Computed values

r²SCAN predicts that MoRh4Pt4 (P1) has a ΔH_f of -0.17 eV per atom.
r2SCAN+U+rVV10 shifted to the HSE06 gap gives Br8 Co2 Pu1 (C2/m, #12) a refractive index at 34° from [001] at a wavelength of 589 nm of 1.43, a refractive index n_b at 589 nm of 1.72 and a 589 nm refractive index along an indicatrix axis inclined at 36° to a of 1.98.
r²SCAN predicts that Sc3Sb2S (P-3m1) has an EFG tensor eigenvalue V_zz for Sb of -0.89 ×10²¹ V/m², an EFG asymmetry parameter η at the Sb site of 0.00, a magnitude of e²qQ/h at the Sb site of 11.7 MHz, a Sb NQR frequency ν_NQR (highest line) of 3.52 MHz, an EFG tensor eigenvalue V_zz for S of -2.53 ×10²¹ V/m² and an EFG asymmetry parameter η at the S site of 0.00.
r2SCAN+rVV10 gives perfluoroammonium tetrafluoroborate (Pbcm, #57) a c-axis electron effective mass of 2.8 m₀, a b-axis electron effective mass of 3.9 m₀ and an effective mass of electrons along the crystallographic a axis of 9.0 m₀.
r²SCAN gives As1 Ti1 Zr1 (Pnma, #62) a cell volume per atom of 17.7 Å³/atom.
r2SCAN+rVV10 gives C3H4N9O3Rb (P-1) a cell volume per atom of 11.4 Å³/atom. Measurements on it find a volume of 12.07 Å³/atom (100 K, diffraction).
r²SCAN gives Am2 Ce1 N3 (Immm, #71) a D(E_F) of 0.89 per eV per atom.
r²SCAN gives ScPd5Al (P4/mmm) an unscreened Drude ħω_p of 4.34 eV, a lowest volume plasmon energy E_p of 9.17 eV, a fraction of incident sunlight absorbed by an opaque specimen of 46 %, a T_vis of a 10 nm film of 15 %, a width of the photon-energy range with hyperbolic dispersion of 0.00 eV and an average interband dielectric loss factor ε″ over the 800–2500 nm band of 22.